When Co₂₅Ni₄ in I-43m is calculated with r2SCAN, the volume is 10.8 Å³ per atom.
We ran r2SCAN on La9Ni5O19 in Pmma and found that its volume is 13.1 Å³ per atom.
In experiments on PdSb (P63/mmc), the volume is 20.10 Å³/atom (diffraction). We ran r2SCAN+rVV10 on NiAs-type palladium antimonide and found that its volume is 20.4 Å³ per atom.
We ran r2SCAN on Ti₂Rh₃Cu in P-3m1 and found that its volume is 13.9 Å³ per atom.
When GdNiO₂ in P2₁/m is calculated with r2SCAN, the volume is 15.6 Å³ per atom.
Experiment gives ThSi2 (I41/amd) a volume of 20.35 Å³/atom (diffraction). When α-thorium disilicide is calculated with r2SCAN, the volume is 20.5 Å³ per atom.
We ran r2SCAN+rVV10 on CaPd₃P₁₆F₄₈ in R3m and found that its volume is 16.2 Å³ per atom.
We ran r2SCAN on Cs2Pd(BrO3)6 in R-3 and found that its volume is 17.2 Å³ per atom.
We ran r2SCAN on Ti3AlN in P4/mbm and found that its volume is 13.9 Å³ per atom.
We ran r2SCAN+rVV10 on Tl₂MgSnSe₄ in I-42m and found that its volume is 27.5 Å³ per atom.
When V₄Pd₅ in Immm is calculated with r2SCAN, the volume is 14.6 Å³ per atom.
When SiBr₃F in Pnma is calculated with r2SCAN, the volume is 33.4 Å³ per atom.
We ran r2SCAN on Bi₃VO₇ in P-1 and found that its volume is 15.6 Å³ per atom.
When CsNaS₃ in Cmc2₁ is calculated with r2SCAN+rVV10, the volume is 27.4 Å³ per atom.
We ran r2SCAN on CaGa₄ in I4/mmm and found that its volume is 19.8 Å³ per atom.
We ran r2SCAN on LiGd4Pd2Sb in I4/mcm and found that its volume is 25.0 Å³ per atom.